InAlPAs in R3m, -0.5% biaxial strain in the (0001) plane | LDA | volume 23.4 Å³/atom
rhombohedral AlInO3 in R3c, No. 161, +1% biaxial strain parallel to (10-10) | SevenNet-0 (machine-learned potential) | volume 10.7 Å³/atom
tetragonal ordered PtGe0.5Si0.5 in P4mm, No. 99 | MS2 | volume 14.9 Å³/atom
tetragonal HfTiCN in P4/mmm, No. 123 | LAK | volume 11.2 Å³/atom
rhombohedral BAlAsSb in R3m, No. 160 | PBE+D3(BJ) | volume 20.5 Å³/atom
LaNbO4 in P-4m2 | LDA | volume 12.0 Å³/atom; vs experiment: LaNbO4 (C2/c): volume = 13.95 Å³/atom (diffraction)
hexagonal GaScO3 in P6_3/mmc, No. 194, -2.4% biaxial strain parallel to (11-20) | r2SCAN | volume 10.7 Å³/atom
orthorhombic WTa in Cmmm, No. 65 | r2SCAN | volume 16.8 Å³/atom
hexagonal GaNiTi in P-62m, No. 189 | PBEsol | volume 13.4 Å³/atom; vs experiment: volume = 14.08 Å³/atom (diffraction)
trigonal MoHfN2 in P-3m1, No. 164, +1.5% biaxial strain parallel to (0001) | PBE | volume 11.3 Å³/atom
tetragonal Pb2RbI5 in I4/mcm, No. 140, +0.75% biaxial strain parallel to (110) | PBEsol | volume 38.3 Å³/atom
MnZn4 in Im-3m, -1% uniaxial strain along [001] | PBE (remark: not the ground state) | volume 17.7 Å³/atom
Si4Ge2CSn in P3m1, P3m1 order with 31% unlike pairs | PBE | volume 20.3 Å³/atom
hexagonal TaSiC2 in P6_3mc, No. 186 | PBE | volume 12.4 Å³/atom
cubic SnBaO3 | PBE | volume 14.6 Å³/atom; vs experiment: volume = 13.87 Å³/atom (diffraction)
monoclinic CrVTi4C4 in C2/m, No. 12, -2.4% biaxial strain parallel to (001) | GFN1-xTB (tight binding) | volume 10.2 Å³/atom